First-principles data

tetragonal SnHfSi2O8 [I-4m2], (110) in-plane biaxial strain of -1% by SevenNet-l3i5 (machine-learned potential) → average volume per atom 10.9 Å³/atom
tetragonal ordered In0.5Al0.5P [P-4m2], under uniaxial strain of -1% in the [001] direction by GGA-PBEsol → a-axis lattice constant 4.022 Å, lattice constant c 5.608 Å, crystallographic density D_x 3.729 g/cm³, mean NN distance 2.418 Å, distance from aluminum to the closest atom in its first coordination shell 2.383 Å, distance from aluminum to the furthest atom in its first coordination sphere 2.383 Å
Sr2GaSbO6 [Fm-3m] by GGA-PBE → harmonic average of the effective mass of holes over crystal directions 1.000 m0
Sn2SSe [R-3m], on the lattice of Pb2SSe by PET-OMat-S (machine-learned potential) → softest optical mode frequency at q = 0 (negative if unstable) -80.94 cm^-1
MgAl2CGe [P3m1] by r²SCAN → average volume per atom 15.3 Å³/atom
HfSSe [P2/m] by PET-OMat-S+D3(BJ) (machine-learned potential) (remark: without LO-TO splitting) → highest phonon wavenumber at q = 0 (without LO–TO splitting) 314 cm^-1
cubic ordered Ba0.5Sr0.5Ti0.5Zr0.5O3 [F-43m] by MACE-MPA-0 (machine-learned potential) → VRH shear modulus G 76.41 GPa, polycrystalline Young's modulus (Hill) 197.4 GPa, elastic stiffness coefficient c11 285.4 GPa, elastic stiffness coefficient c12 94.09 GPa, elastic stiffness coefficient c44 65.72 GPa
trigonal ordered PbSe0.5Te0.5 [P3m1] by GGA-PBEsol → theoretical smallest direct gap 0.835 eV [lab value: PbSe0.5Te0.5 (alloy, Fm-3m): band gap = 0.3 eV (300 K, optical gap)]
hexagonal PbTaSe2 [P-6m2], uniaxial strain ∥ [11-20]: -3%, transverse dimensions constant by SevenNet-l3i5 (machine-learned potential) (remark: without LO-TO splitting) → highest phonon wavenumber at q = 0 (without LO–TO splitting) 261 cm^-1
trigonal AlGa2NSb2 [P3m1] by GGA-PBE → crystallographic density D_x 4.966 g/cm³, mean NN distance 2.318 Å, a-axis lattice constant 4.044 Å, lattice constant c 10.01 Å, N-site bond length averaged over the 4 nearest neighbours 2.249 Å
rock-salt NaI by GW (G₀W₀@PBE) → theoretical smallest direct gap 5.603 eV [lab value: band gap = 5.9 eV (rock salt, mostly low-temperature values)]
rhombohedral InAu [R-3m] by r2SCAN+rVV10 (remark: doubtful: it relaxed to a cell whose proportions differ from the given one's by over 8%) → formation energy from the elements -0.19 eV atom⁻¹ [lab value: InAu (phase not stated): formation enthalpy = -10.8 kcal/mol (298.15 K)]